## MnGa2Se4 (I-4)
DFT-PBEsol results
calculated band gap: 0.63 eV
experiment: band gap = 2.5 eV (single crystal, 298 K, optical absorption edge)

## MgAgP (No. 129)
WC results
calculated band gap: 0.00 eV